[r²SCAN] VSe2 in P-3m1, sheet, 1 layer: vacuum work function = 5.00 eV; vs measured: VSe2 (P-3m1): work function 5 eV (film, 1 layer, 300 K, synchrotron photoemission)
[revPBE] B20 RuGe(001) slab, 9.7 Å film: vacuum work function = 4.33 eV
[PBEsol] ZrVC2(11-20) slab in R-3m, #166, 6.2 Å film: vacuum work function = 3.54 eV
[LDA] Cu2STe in P4mm, sheet, 1 layer (remark: doubtful): vacuum work function = 6.25 eV